Simulation summary

Formula	Symmetry	Method	E_f [eV per atom]	experiment
C24H18CuN8O2	#2	r2SCAN+rVV10	0.03	-
AgAu3ZnGa	#11	DFT-r2SCAN	-0.10	-
V4W3Ru	Pmmm	DFT-r2SCAN	-0.20	-
RbTl(CO3)2	#15	DFT-r2SCAN	-1.43	-
Ba3AgBiO6	#167	DFT-r2SCAN	-2.05	-
HoIn	#221	DFT-r2SCAN	-0.58	-
ScRuAl	Pnma	DFT-r2SCAN	-0.64	-
La2Ir3AgSb4	P-4m2	DFT-r2SCAN	-0.72	-
Mn3Ir5	#65	DFT-r2SCAN	-0.33	-
C18H14N4	#2	r2SCAN+rVV10	0.07	-
YAu6Si2	P4/mmm	DFT-r2SCAN	-0.36	-
RbNiNpS3	#11	r2SCAN+rVV10	-1.45	-
Rb3YBi2S6	C2/m	r2SCAN+rVV10	-1.35	-
Hf3Ti2Ir3	#193	DFT-r2SCAN	-0.90	-
K4PbCl6	R-3c	r2SCAN+rVV10	-2.04	-
Ag2MnSbSe4	#31	r2SCAN+rVV10	-0.28	-
BaPdF6	R-3	DFT-r2SCAN	-2.56	-
W3Pt11	Amm2	DFT-r2SCAN	-0.26	-
NiPt	#8	DFT-r2SCAN	-0.09	NiPt (P4/mmm): formation enthalpy = -19 kJ/mol (298 K, calorimetry)
FeIrPd	#129	DFT-r2SCAN	-0.10	-
TlHSeO3	P-1	DFT-r2SCAN	-0.91	-
Hg2CdF8	#2	r2SCAN+rVV10	-1.59	-
Ni8PtP2	#8	DFT-r2SCAN	-0.24	-
Ti2Ta4Nb	#2	DFT-r2SCAN	0.04	-
Ca2EuIrO6	#148	DFT-r2SCAN	-2.40	-
RbKPoSe4	#8	r2SCAN+rVV10	-0.76	-
Sc3Ga2Ge3	#108	DFT-r2SCAN	-0.66	-
TiPN3	#2	DFT-r2SCAN	-0.99	-
Sr6Au2N	#14	DFT-r2SCAN	-0.61	-
NpHTeI	#160	r2SCAN+rVV10	-0.93	-
RuC3O3Br2	#12	r2SCAN+rVV10	-0.76	-
Ag5F6	C2/m	DFT-r2SCAN	-1.18	-